Simulation summary

Mg₃Pd₄In₂ (No. 164) by DFT (PBEsol) => enthalpy of formation -0.6 eV per atom
Lu₄NO₃ (No. 221), in the Sc₄NO₃ lattice by HSE12s+SOC => calculated energy gap 0.0 eV
HfTiMo2 (Fm-3m) by DFT (PBEsol) => V/N 16 Å^3/atom
AgGaTe₂ (silver gallium telluride) (No. 5) by DFT (PBEsol) => V/N 30 Å^3/atom; vs lab value: AgGaTe2 (I-42d): volume 29.51 Å³/atom (diffraction)
Cu2ZnSnS2Te2 (Fmm2), at 4 GPa by DFT (PBEsol) (remark: without LO-TO splitting) => highest Γ-point phonon frequency 313 cm^-1
NiRh₂ (No. 139) by DFT (r2SCAN) => ρ 11.53 g/cc, mean NN distance 2.558 Å, a-axis lattice constant 2.666 Å, c lattice constant 10.72 Å, ⟨dNN⟩ (Ni site, 12-fold coordination) 2.594 Å
Y₃HfAl₈ (No. 156) by hybrid DFT (HSE06) => near-Fermi-level density of states (DOS, window half-width ≈ 0.4 eV) 0.387 states/eV per atom
Zr₅Sn₃O₁₆ (No. 1) by DFT (r2SCAN) => average distance between Sn and its 7 nearest neighbours 2.144 Å